Compound  Symmetry  System  Theory  Remark  Maximum zone-center phonon frequency (no LO-TO splitting) [cm-1]  expt.
zinc-blende gallium(III) arsenide  -  uniaxially strained by -1% along [111]  GFN1-xTB (tight binding)  without LO-TO splitting  219  unstrained GaAs (F-43m): highest zone-centre phonon 269.1 cm⁻¹ (polycrystal, 295 K, micro-Raman)
RuNbO4  Cmmm  -  SevenNet-l3i5 (machine-learned potential)  without LO-TO splitting  653  -
ZrTiH2  Pm  -  PET-MAD-S 1.6 (machine-learned potential)  without LO-TO splitting  1538  -
fct iron platinum  -  (001) biaxial strain, ε = -1%  SevenNet-0 (machine-learned potential)  without LO-TO splitting  137  -
rhombohedral hafnium zirconate  R-3m  at 6 GPa  r2SCAN meta-GGA  without LO-TO splitting  617  -
monoclinic calcium titanium manganese silicide (CaTiMn₄Si₄)  C2/m  -  PET-OMat-S (machine-learned potential)  without LO-TO splitting  460  -
monoclinic HfNb₃ intermetallic  P2/m  -  MACE-MPA-0 (machine-learned potential)  without LO-TO splitting  161  -
orthorhombic niobium molybdenum oxide (NbMoO₅)  Amm2  -  CHGNet 0.3.0 (machine-learned potential)  without LO-TO splitting  699  -